Q: What does r²SCAN give for Nb$_{12}$Ga$_{3}$Si (space group Pmmm)?
A: The volume is 17.0 A^3/atom.

Q: What does r²SCAN+rVV10 give for C$_{22}$H$_{24}$N$_{2}$O$_{6}$S (space group P1)?
A: The volume is 9.4 A^3/atom.

Task: estimate the r²SCAN+rVV10 result for Cs3LaAc2Te6 (space group C2/m).
Answer: volume 44.7 A^3/atom

Q: What does r²SCAN give for TaPdCu (space group P$\bar{6}$m2)?
A: The volume is 14.6 A^3/atom.

Task: estimate the r²SCAN+rVV10 result for La3AuSiSe7 (space group P63).
Answer: volume 25.7 A^3/atom

Task: estimate the r²SCAN+rVV10 result for (N$_{2}$H$_{5}$)(N$_{5}$) (space group P2$_{1}$/c).
Answer: volume 8.4 A^3/atom
Experimentally, it has a volume of 8.82 Å³/atom (150 K, diffraction).

Task: estimate the r²SCAN+U result for Li$_{3}$V$_{2}$O$_{4}$F$_{2}$ (space group P2$_{1}$/m).
Answer: volume 10.3 A^3/atom

Task: estimate the r²SCAN+rVV10 result for Cs2NaSe2 (space group C2/m).
Answer: volume 36.6 A^3/atom

Task: estimate the r²SCAN result for MgZn$_{6}$Al$_{2}$ (space group Immm).
Answer: volume 15.8 A^3/atom

Q: What does r²SCAN give for Zr$_{3}$AgO (space group Cmcm)?
A: The volume is 17.6 A^3/atom.

Task: estimate the r²SCAN+rVV10 result for Sr$_{2}$CeThP$_{4}$ (space group P2/m).
Answer: volume 27.0 A^3/atom

Q: What does r²SCAN give for Ba$_{3}$Mg$_{20}$In$_{14}$ (space group Pm$\bar{3}$m)?
A: The volume is 25.1 A^3/atom.

Q: What does r²SCAN give for MgMn$_{2}$S$_{4}$ (space group Imma)?
A: The volume is 18.9 A^3/atom.

Task: estimate the r²SCAN result for LaRhAs (space group P63/mmc).
Answer: volume 22.0 A^3/atom
When LaRhAs (I41md) is measured, the volume is 21.84 Å³/atom (diffraction).

Task: estimate the r²SCAN+rVV10 result for Rb$_{4}$Pu$_{3}$HfS$_{8}$ (space group R$\bar{3}$m).
Answer: volume 27.2 A^3/atom

Task: estimate the r²SCAN result for Y$_{2}$Ag$_{3}$ (space group I4/mmm).
Answer: volume 22.3 A^3/atom

Task: estimate the r²SCAN result for SrRh$_{2}$SnSb (space group P4/nmm).
Answer: volume 22.2 A^3/atom

Task: estimate the r²SCAN result for ScCuSi (space group P6$_{3}$mc).
Answer: volume 15.6 A^3/atom

Task: estimate the r²SCAN+rVV10 result for Cs$_{3}$YBi$_{2}$S$_{6}$ (space group C2/m).
Answer: volume 29.6 A^3/atom

Q: What does r²SCAN give for Ba$_{8}$SrMg$_{2}$ (space group C2/m)?
A: The volume is 56.0 A^3/atom.

Task: estimate the r²SCAN result for Rb$_{4}$NaZn$_{3}$F$_{12}$ (space group Im$\bar{3}$m).
Answer: volume 14.3 A^3/atom

Task: estimate the r²SCAN+U result for MgFe$_{2}$O$_{4}$ (space group C2/m).
Answer: volume 10.5 A^3/atom
In the lab, MgFe2O4 (P4122) shows a volume of 9.98 Å³/atom (diffraction).

Q: What does r²SCAN+rVV10 give for C$_{13}$H$_{18}$N$_{2}$OS (space group Cc)?
A: The volume is 8.7 A^3/atom.

Task: estimate the r²SCAN result for Ra$_{6}$NpO$_{8}$ (space group Fm$\bar{3}$m).
Answer: volume 23.7 A^3/atom

Q: What does r²SCAN give for Cs2SeOF4 (space group Cmcm)?
A: The volume is 20.9 A^3/atom.

Q: What does r²SCAN give for Ag$_{2}$Al$_{3}$ (space group P$\bar{1}$)?
A: The volume is 16.4 A^3/atom.

Q: What does r²SCAN give for CsAuF3 (space group C2/m)?
A: The volume is 20.9 A^3/atom.

Task: estimate the r²SCAN result for Ca$_{9}$CdO$_{10}$ (space group C2/m).
Answer: volume 13.7 A^3/atom

Task: estimate the r²SCAN+U result for CoPO$_{4}$ (space group C222$_{1}$).
Answer: volume 14.4 A^3/atom

Task: estimate the r²SCAN+rVV10 result for BaLa5Sb6 (space group C2/m).
Answer: volume 36.0 A^3/atom

Task: estimate the r²SCAN result for Y$_{2}$Sc$_{3}$In$_{4}$ (space group Pnma).
Answer: volume 25.6 A^3/atom

Task: estimate the r²SCAN+rVV10 result for AgGaPoSe (space group I2$_{1}$2$_{1}$2$_{1}$).
Answer: volume 28.3 A^3/atom